Simulation summary

According to PBEsol, MnFe2Sn in P4/mmm has a heat of formation of 0.1 eV per atom.
At the r²SCAN+D4 level, BaAlBO3F2 in P-62c shows a computed lowest direct band-gap energy E_dir of 7.357 eV. Experimentally, it has an optical gap of 7.52 eV (UV absorption edge).
At the PBE+D3(BJ) level, TaW3S2Se6 in Pm (-1.5% uniaxial strain along [001]) shows a volume of 19 Å3/atom.
At the PBEsol0 level, LiAlO2 in P3m1 shows a computed band gap Eg of 4.2 eV.
At the PBE level, a sheet of PtS2 (on the lattice of PtSe2) shows a softest optical mode frequency at q = 0 (negative if unstable) of 264.1 cm⁻¹.
At the PET-MAD-S 1.6 (machine-learned potential) level, InGa2N3 in Cm (-2% uniaxial strain along [010]) shows a volume of 13 Å3/atom.
According to r2SCAN, GeBiSb3Se7 in P3m1 (remark: doubtful: the gap is so narrow that the bands may be inverted) has a mh* (harmonic average over directions) of 0.129 mₑ.
According to PBEsol, ScB4P5 in R3m has a heat of formation of -0.4 eV per atom.
According to PET-OMat-S (machine-learned potential), Cu2ZnGeTe4 in I-42m has a volume of 28 Å3/atom.
According to SevenNet-0+D3(BJ) (machine-learned potential), YScInN3 in Cmcm has a Hill shear modulus of 86.99 GPa, a Young's modulus (Voigt–Reuss–Hill average) of 224.8 GPa, a largest normal-mode wavenumber at the simulation cell's Brillouin-zone center of 510.8 cm⁻¹, an energy difference ΔE with respect to the I4mm ordered configuration of -8.869 meV per atom, a Poisson's ratio νH in the Hill approximation of 0.292 and a longitudinal wave velocity of the polycrystalline aggregate of 6.897 km s⁻¹.
At the MACE-MPA-0 (machine-learned potential) level, BaCuSF in P4/nmm shows a volume of 20 Å3/atom.
At the PBEsol level, VPtTe4 in P2/m (+1.5% uniaxial strain parallel to [001]) shows a near-Fermi-level density of states (DOS, window half-width ≈ 0.2 eV) of 0.584 states/eV per atom, a spin polarization near EF of 45.18 % and a maximum site-projected spin moment of 1.566 μ_B.
At the PET-MAD-S 1.6 (machine-learned potential) level, B2 TiRu shows a Hill shear modulus of 102.9 GPa, a Young's modulus (Voigt–Reuss–Hill average) of 256.1 GPa, an elastic stiffness coefficient c11 of 390.6 GPa, an elastic stiffness coefficient c12 of 55.44 GPa, an elastic stiffness coefficient c44 of 73.41 GPa and a Poisson's ratio νH in the Hill approximation of 0.245.
At the HSE06 level, YAlN2 in P3m1 shows a computed lowest direct band-gap energy E_dir of 3.623 eV.
According to r2SCAN, RuCoAl2 in P4/mmm (under biaxial strain of -2.4% in the (001) plane) has an a-axis lattice constant of 2.847 Å, a c lattice constant of 5.922 Å, a mass per unit volume of 7.404 g/cm³, a mean nearest-neighbor separation of 2.481 Å, a shortest center-to-vertex distance in the Ru coordination polyhedron of 2.536 Å and a first-shell Ru bond distance (max.) of 2.536 Å.
According to r2SCAN, a 2D slab of AlSb (remark: doubtful) has a WF of 4.4 eV.
At the PBEsol level, In2GaAlN4 in Cm (ε = +1.5% along [100], all other strain components zero) shows a mean nearest-neighbor separation of 1.975 Å, a shortest center-to-vertex distance in the Al coordination polyhedron of 1.878 Å and a first-shell Al bond distance (max.) of 1.983 Å.
At the PBE level, ScGaBiAlO6 in R3 shows a volume of 11 Å3/atom.
At the SevenNet-l3i5 (machine-learned potential) level, Zr3GeO8 in Amm2 (remark: without LO-TO splitting) shows a highest phonon wavenumber at q = 0 (without LO–TO splitting) of 779 cm⁻¹.
At the GFN1-xTB (tight binding) level, Mo3NbS8 in P-6m2 (remark: doubtful: it relaxed to a cell whose proportions differ from the given one's by over 8%) shows a volume of 17 Å3/atom.
At the WC level, a 2D slab of ZrSSe shows an ionisation energy of 5.8 eV.
At the r2SCAN level, TaC in P63/mmc shows a heat of formation of -0.6 eV per atom. Measurements on TaC (phase not stated) find a formation enthalpy of -144.1 kJ/mol (single crystal, 298.15 K, extrapolated to x = 1 from TaC_x data, oxygen bomb calorimetry).
According to rev-vdW-DF2, Pb8S3Se5 in Pm (under biaxial strain of +1.6% in the (001) plane) has an electron effective mass of 0.14 mₑ.
At the RPBE level, alpha-cristobalite SiO2 in P41212 (+2% uniaxial strain along [110], other dimensions held) shows a computed band gap Eg of 5.7 eV. As measured, unstrained SiO2 (phase not stated) has a band gap of 9.0 eV (300 K).
According to PBEsol, hexagonal delafossite CuScO2 has a volume of 13 Å3/atom. When it is measured, the volume is 12.74 Å³/atom (290 K, diffraction).
At the PBEsol level, Mg3CdF8 in Cmmm (ε = +4.5% along [100], all other strain components zero) shows an electron effective mass of 0.56 mₑ.
According to r2SCAN, PtNi3 in C2/m (spins ferromagnetic) has a computed band gap Eg of 0.0 eV.
According to PBE, ScAlN2 in C2/m has a computed band gap Eg of 0.8 eV.
At the SevenNet-0 (machine-learned potential) level, ScCuCo2S4 in P4/mmm (remark: doubtful: it relaxed to a cell whose proportions differ from the given one's by over 8%) shows a heat of formation of -0.5 eV per atom.
According to r2SCAN, MgZnO2 in P3m1 has a softest optical mode frequency at q = 0 (negative if unstable) of 134.7 cm⁻¹.
At the revPBE level, Cu3Au-type Mg3In shows a near-Fermi-level density of states (DOS, window half-width ≈ 0.2 eV) of 0.415 states/eV per atom and an average band velocity magnitude at EF of 10.41 10⁵ m/s.
At the PBE+D3(BJ) level, NbMoS4 in P-6m2 (ε = +1.5% along [11-20], all other strain components zero) shows a mean nearest-neighbor separation of 2.431 Å, a shortest center-to-vertex distance in the Nb coordination polyhedron of 2.449 Å and a first-shell Nb bond distance (max.) of 2.457 Å.